Simulation summary

* CaGe4Ir4Sr (space group No. 65), ε_biax = +1.5% in the (001) plane: PBEsol+SOC DOS near E_F (about ±0.2 eV) 0.281 states/eV per atom
* AgInSTe (space group I212121): hybrid DFT (HSE06) computed E_g 1.16 eV
* AuCa2Si (space group No. 225): PET-OMAD-S (machine-learned potential) ΔE_f -0.54 eV atom⁻¹
* magnesium metagermanate (space group No. 11): AFQMC cohesion energy 5.121 eV atom⁻¹
* AcK2ScSe4 (space group No. 10), keeping the K2AcYSe4 lattice: DFT-PBEsol static dielectric constant κ 22.1
* Al4N3Sb (space group No. 8): hybrid DFT (HSE06) DOS near E_F (about ±0.2 eV) 0.205 states/eV per atom
* BaSSe2 (space group No. 113), uniaxial [100] strain of -2%: HISS lowest zone-centre optic mode frequency (negative when imaginary) 64.86 cm-1
* Au3BiTe4 (space group No. 12): TM (remark: doubtful: it includes the strain energy of another functional's geometry) ΔE_f -0.02 eV atom⁻¹
* CsBrI2 (space group R-3m): PET-MAD-S 1.6 (machine-learned potential) (remark: without LO-TO splitting) highest Γ-point phonon frequency 132 cm-1
* MgZn3Te4 (space group Amm2): rev-vdW-DF2 computed E_g 1.12 eV; vs observed: MgZn3Te4 (alloy, F-43m): band gap 2.4 eV (UV-vis-NIR transmittance)
* Al4BrClI2Se4 (space group No. 1), keeping the Al4Te4BrClI2 lattice: MACE-MPA-0+D3(BJ) (machine-learned potential) lowest zone-centre optic mode frequency (negative when imaginary) 24.50 cm-1
* As3Cd2CsMg2 (space group No. 47): PET-OMAD-S+D3(BJ) (machine-learned potential) ΔE_f -0.45 eV atom⁻¹
* P3SbSi4Ta2V2 (space group No. 107): SevenNet-0 (machine-learned potential) bulk modulus K 157 GPa
* AlSnS2 (space group R-3m): AM05 computed E_g 0.00 eV
* SrCaMgPAs (space group Cmc21): EV93 orientationally averaged effective hole mass (harmonic average) 0.633 m0
* Cs2I4Se (space group No. 139), ε_biax = -1.2% in the (001) plane: DFT (r2SCAN) energy relative to the unstrained structure 0.624 meV per atom, ⟨σ_∥⟩ (tension positive) -0.166 GPa